How well do first-principles methods describe Sr3B6O11(OH)2 (P-1)?

### Volume
| source | value | notes |
|---|---|---|
| r2SCAN | 10.43 Å³/atom | calculated |
| lab | 10.44 Å³/atom | 298 K, diffraction |